## Ba3HfTi2O9 in Cm, -0.75% biaxial strain in the (001) plane
PBEsol results
unit cell dimension a: 9.832 Å
unit cell dimension b: 5.668 Å
lattice constant c: 7.029 Å
ρ: 7.039 g/cm^3
mean NN distance: 2.153 Å
shortest Ba–neighbor distance in the first coordination shell: 2.828 Å

## AlB<sub>7</sub>P<sub>8</sub> in P-6m2, no. 187, at p = 1.5 GPa
PBE+D3(BJ) results
unit cell dimension a: 6.571 Å
lattice constant c: 6.583 Å
ρ: 2.364 g/cm^3
mean NN distance: 1.876 Å
shortest B–neighbor distance in the first coordination shell: 1.811 Å
longest B–neighbour distance in the first coordination sphere: 1.898 Å

## Te<sub>8</sub>WZr in P422, no. 89, -2% (110) biaxial strain
PBEsol results
unit cell dimension a: 6.449 Å
lattice constant c: 6.744 Å
ρ: 7.675 g/cm^3
mean NN distance: 2.832 Å
shortest Zr–neighbor distance in the first coordination shell: 2.927 Å
longest Zr–neighbour distance in the first coordination sphere: 2.929 Å

## Mn3Co2NiGe6 in Cmmm
PBEsol results
unit cell dimension a: 4.994 Å
unit cell dimension b: 8.506 Å
lattice constant c: 7.874 Å
ρ: 7.717 g/cm^3
mean NN distance: 2.430 Å

## 1T-niobium ditelluride in P-3m1, no. 164, +1.5% (0001) biaxial strain
PBE+D3(BJ) results
unit cell dimension a: 3.689 Å
lattice constant c: 6.514 Å
ρ: 7.530 g/cm^3
mean NN distance: 2.798 Å
shortest Nb–neighbor distance in the first coordination shell: 2.798 Å
longest Nb–neighbour distance in the first coordination sphere: 2.798 Å
experiment: NbTe2 (P-3m1): a = 3.66 Å (nanostructure); unstrained NbTe2 (C2/m): density = 7.6 g/cm³

## C<sub>5</sub>HfNb<sub>2</sub>Ta<sub>2</sub> in Imm2, no. 44, +3% (001) biaxial strain
PBE results
unit cell dimension a: 3.288 Å
unit cell dimension b: 4.635 Å
lattice constant c: 15.69 Å
ρ: 10.92 g/cm^3
mean NN distance: 2.263 Å
shortest Hf–neighbor distance in the first coordination shell: 2.302 Å

## IrSi<sub>4</sub>Ti<sub>3</sub> in Pm, no. 6, +1% (001) biaxial strain
r2SCAN results
unit cell dimension a: 4.964 Å
unit cell dimension b: 3.797 Å
lattice constant c: 6.153 Å
ρ: 6.421 g/cm^3
mean NN distance: 2.495 Å
shortest Ir–neighbor distance in the first coordination shell: 2.499 Å

## C<sub>6</sub>Si<sub>5</sub>Sn in C2, no. 5, at p = 20 GPa
r2SCAN results
unit cell dimension a: 9.704 Å
unit cell dimension b: 4.352 Å
lattice constant c: 6.145 Å
ρ: 4.464 g/cm^3
mean NN distance: 1.854 Å
shortest Sn–neighbor distance in the first coordination shell: 2.060 Å

## N<sub>2</sub>NbTa in Amm2, no. 38
r2SCAN results
unit cell dimension a: 5.612 Å
unit cell dimension b: 2.961 Å
lattice constant c: 15.38 Å
ρ: 11.76 g/cm^3
mean NN distance: 2.199 Å
shortest N–neighbor distance in the first coordination shell: 2.189 Å

## SeO<sub>2</sub> (selenium dioxide) in Pmc2<sub>1</sub>, no. 26, +2% (001) biaxial strain
PBE+D3(BJ) results
unit cell dimension a: 5.256 Å
unit cell dimension b: 4.641 Å
lattice constant c: 7.386 Å
ρ: 4.090 g/cm^3
mean NN distance: 1.705 Å
shortest Se–neighbor distance in the first coordination shell: 1.636 Å
experiment: unstrained SeO2 (downeyite, P42/mbc): density = 4.161 g/cm³ (X-ray)

## CoHf<sub>2</sub>Ni<sub>3</sub>Si<sub>4</sub> in C222, no. 21, +1.5% (001) biaxial strain
PBE results
unit cell dimension a: 5.373 Å
unit cell dimension b: 9.840 Å
lattice constant c: 5.232 Å
ρ: 8.455 g/cm^3
mean NN distance: 2.389 Å
shortest Ni–neighbor distance in the first coordination shell: 2.275 Å

## Pb<sub>2</sub>SSe in R-3m, no. 166
PBEsol results
unit cell dimension a: 4.244 Å
lattice constant c: 20.79 Å
ρ: 8.070 g/cm^3
mean NN distance: 2.982 Å

## AuCu<sub>2</sub> in I4/mmm, no. 139, +0.5% [110] uniaxial strain
PBEsol results
unit cell dimension a: 3.056 Å
lattice constant c: 8.542 Å
ρ: 13.49 g/cm^3
mean NN distance: 2.536 Å
shortest Cu–neighbor distance in the first coordination shell: 2.485 Å
longest Cu–neighbour distance in the first coordination sphere: 3.056 Å

## CrB-type GaNd, -2% (010) biaxial strain
PBE results
unit cell dimension a: 4.451 Å
unit cell dimension b: 11.50 Å
lattice constant c: 4.105 Å
ρ: 6.760 g/cm^3
mean NN distance: 2.873 Å
shortest Ga–neighbor distance in the first coordination shell: 2.604 Å
experiment: GaNd (Cmcm): a = 4.435, b = 11.23, c = 4.182 Å (diffraction, on the paper's own axes)

## ScCdInO4 in Imma
PBE results
unit cell dimension a: 6.473 Å
unit cell dimension b: 6.545 Å
lattice constant c: 9.245 Å
ρ: 5.701 g/cm^3
mean NN distance: 2.168 Å
shortest In–neighbor distance in the first coordination shell: 2.201 Å

## Se<sub>2</sub>TaTe<sub>2</sub>W in P3m1, no. 156
r2SCAN+D3(BJ) results
unit cell dimension a: 3.490 Å
lattice constant c: 13.55 Å
ρ: 9.039 g/cm^3
mean NN distance: 2.630 Å

## In7P5As2 in Imm2, Imm2 order with 29% unlike pairs
PBEsol results
unit cell dimension a: 4.202 Å
unit cell dimension b: 29.41 Å
lattice constant c: 5.930 Å
ρ: 5.023 g/cm^3
mean NN distance: 2.557 Å

## Ba2ZrTiO6 in P4/mmm, +1.5% uniaxial strain along [110]
r2SCAN results
unit cell dimension a: 4.144 Å
lattice constant c: 8.143 Å
ρ: 6.055 g/cm^3
mean NN distance: 2.186 Å
shortest Zr–neighbor distance in the first coordination shell: 2.072 Å
longest Zr–neighbour distance in the first coordination sphere: 2.133 Å

## MgZnO2 in P3m1, +1% biaxial strain in the (0001) plane
PBEsol results
unit cell dimension a: 3.296 Å
lattice constant c: 15.25 Å
ρ: 4.225 g/cm^3
mean NN distance: 1.981 Å
shortest O–neighbor distance in the first coordination shell: 1.970 Å
longest O–neighbour distance in the first coordination sphere: 2.002 Å

## As<sub>2</sub>SrZn<sub>2</sub> in P-3m1, no. 164
PBE results
unit cell dimension a: 4.263 Å
lattice constant c: 7.318 Å
ρ: 5.309 g/cm^3
mean NN distance: 2.686 Å
experiment: a = 4.223, c = 7.268 Å (powder X-ray diffraction)

## Pt<sub>4</sub>Se<sub>4</sub>Te<sub>6</sub>Ti in P3m1, no. 156, +2.4% (0001) biaxial strain
rev-vdW-DF2 results
unit cell dimension a: 4.003 Å
lattice constant c: 26.07 Å
ρ: 8.766 g/cm^3
mean NN distance: 2.678 Å
shortest Te–neighbor distance in the first coordination shell: 2.669 Å
longest Te–neighbour distance in the first coordination sphere: 2.821 Å

## Ni<sub>2</sub>Si<sub>4</sub>TiW in P2/m, no. 10
PBE results
unit cell dimension a: 4.565 Å
unit cell dimension b: 3.380 Å
lattice constant c: 6.965 Å
ρ: 7.132 g/cm^3
mean NN distance: 2.415 Å
interaxial angle β in the conventional cell: 90.25 degrees

## Cd<sub>3</sub>HgSe<sub>6</sub>Zn<sub>2</sub> in P3m1, no. 156
PBE results
unit cell dimension a: 4.264 Å
lattice constant c: 21.12 Å
ρ: 5.705 g/cm^3
mean NN distance: 2.585 Å
shortest Hg–neighbor distance in the first coordination shell: 2.680 Å
longest Hg–neighbour distance in the first coordination sphere: 2.694 Å

## Ti2PtNiSi2 in Pmn21, +0.75% biaxial strain in the (010) plane
PBEsol results
unit cell dimension a: 3.728 Å
unit cell dimension b: 6.156 Å
lattice constant c: 7.228 Å
ρ: 8.123 g/cm^3
mean NN distance: 2.433 Å
shortest Ni–neighbor distance in the first coordination shell: 2.352 Å